First-principles data

Calculations on ScInSi2O7 in C2/c with r2SCAN+rVV10 yield an electron effective mass m* of 0.47 m_0.
With PBE+U, we obtain for CoMg₂B₂O₆ in No. 58 a net magnetic moment μ of 0.3 Bohr magnetons per atom.
With PET-MAD-S 1.6 (machine-learned potential), we obtain for InB₃Sb₄ in No. 215 a calculated Vickers hardness (empirical relation) of 6.768 GPa, an isotropic aggregate VP of 4.798 km/s, a transverse elastic wave velocity in the polycrystal of 2.731 km/s and a θD from elastic constants of 323.0 K.
Calculations on GeSi7 in P-4m2 with PET-OMat-S (machine-learned potential) yield a bulk modulus B of 84 GPa.
Calculations on AlInPAs in No. 160 (under biaxial strain of -0.5% in the (0001) plane) with DFT-PBEsol yield an average volume per atom of 24 Å³ per atom.
Calculations on ZrHfS₄ in No. 10 (under biaxial strain of +1% in the (100) plane) with SevenNet-0+D3(BJ) (machine-learned potential) yield an average volume per atom of 22 Å³ per atom.
Calculations on SiGe in No. 194 with DFT-PBEsol yield an average volume per atom of 18 Å³ per atom.
Calculations on MoSSe in No. 187 (under biaxial strain of -1.5% in the (0001) plane) with PBE+D3(BJ) yield an average volume per atom of 18 Å³ per atom.
In experiments on unstrained HfO2 (phase not stated), the band gap is 6.0 eV. With DFT-PBEsol, we obtain for hafnium oxide in No. 137 (uniaxial [001] strain of +2%, laterally clamped) a calculated Eg of 4.7 eV.
Calculations on GaYO₃ in No. 167 with DFT-HSE06 yield a calculated Eg of 5.4 eV.
With DFT-PBE, we obtain for Sn₃ZrS₈ in No. 166 ([0001] axis strained uniaxially by +1.6%) (remark: without LO-TO splitting) an ω_max(Γ) of 313 1/cm.
Calculations on CuSbOSe in No. 160 (2 GPa) with DFT-PBEsol yield an average volume per atom of 18 Å³ per atom.
Calculations on ZrPbO₂Se in No. 123 (5 GPa) with DFT-PBEsol yield an average volume per atom of 18 Å³ per atom.
With GFN1-xTB (tight binding), we obtain for SnSi₅C₆ in No. 156 (under biaxial strain of -1.2% in the (0001) plane) a directional harmonic mean hole mass ⟨1/mh*⟩⁻¹ of 1.176 m_0, a strain energy Es of 5.241 meV per atom and a mean biaxial stress (tension positive) of -6.155 GPa.
Calculations on MoGeSi in No. 107 ([001] axis strained uniaxially by -0.75%) with DFT-PBEsol yield a cell parameter a of 3.250 Å, a unit cell dimension c of 7.953 Å, a density ρ of 7.774 g/cm3, an avg. NN distance rNN of 2.609 Å, a distance from molybdenum to the closest atom in its first coordination shell of 2.624 Å and a d_max from Mo to its first coordination shell of 2.710 Å.
With DFT-r2SCAN, we obtain for Cd4Se3Te in P3m1 (-3% uniaxial strain along [0001]) a cell parameter a of 4.458 Å, a unit cell dimension c of 13.97 Å, a density ρ of 5.622 g/cm3, an avg. NN distance rNN of 2.664 Å, a distance from selenium to the closest atom in its first coordination shell of 2.638 Å and a d_max from Se to its first coordination shell of 2.676 Å.
Calculations on RhNi2Al3 in P-3m1 with SevenNet-l3i5 (machine-learned potential) yield a frequency of the lowest Γ-point optical mode (negative values denote imaginary frequencies) of 106.2 1/cm.
With MACE-MPA-0 (machine-learned potential), we obtain for AuPd in No. 74 an average volume per atom of 17 Å³ per atom.
With PBE+U, we obtain for SrCr7O12 in Im-3 a cell parameter a of 7.504 Å.
When YAlO3 (Pnma) is measured, the bulk modulus is 192 GPa (isothermal equation of state from diffraction to 8.8 GPa). Calculations on yttrium orthoaluminate in No. 74 with SevenNet-0 (machine-learned potential) yield a bulk modulus B of 182 GPa.
With TPSS, we obtain for multilayer Ti₃C₂ MXene a calculated Eg of 0.0 eV.
Calculations on Sc₂YLaO₆ in No. 146 with MACE-MPA-0 (machine-learned potential) yield an average volume per atom of 15 Å³ per atom.
With DFT-PBEsol, we obtain for a two-dimensional crystal of GeBiSbTe₄ (isotropic in-plane strain of +3%) an avg. NN distance rNN of 3.000 Å, an out-of-plane distance between the outermost atoms of 10.73 Å, a distance from germanium to the closest atom in its first coordination shell of 2.849 Å and a d_max from Ge to its first coordination shell of 2.849 Å.
With DFT-PBE, we obtain for CuNiRu in No. 107 a DOS within ~0.2 eV of EF of 1.190 states/eV per atom and a mean Fermi speed of 2.930 10⁵ m/s.